At the LDA level, delafossite YCuO2 [R-3m, No. 166] shows a mean atomic volume of 14.7 Å3/atom.
At the GGA-PBEsol level, tetragonal NiCu2In [P4/mmm, No. 123] shows a mean atomic volume of 13.2 Å3/atom.
At the GGA-PBEsol level, monoclinic CuAl3 [C2/c, No. 15] shows a mean atomic volume of 14.7 Å3/atom.
According to GGA-PBEsol, cubic ordered Mg0.25Zn0.75S [P-43m, No. 215] has a mean atomic volume of 20.0 Å3/atom.
At the SevenNet-l3i5 (machine-learned potential) level, orthorhombic Ta6VCr2Co3 [Immm, No. 71] shows a mean atomic volume of 14.6 Å3/atom.
In experiments on NiAsSe (P213), the volume is 16.66 Å³/atom (diffraction). According to HSE06, orthorhombic NiAsSe [Pmn2_1, No. 31] has a mean atomic volume of 16.9 Å3/atom.
According to AM05, tetragonal Rb2ZnH4 [I4/mmm, No. 139] has a mean atomic volume of 16.6 Å3/atom.
In the lab, unstrained ZnS (10-layer polytype, P63mc) shows a volume of 19.76 Å³/atom (diffraction). At the Stillinger-Weber (force field) level, 10H-ZnS (biaxially strained by +0.75% in the (11-20) plane) shows a mean atomic volume of 19.9 Å3/atom.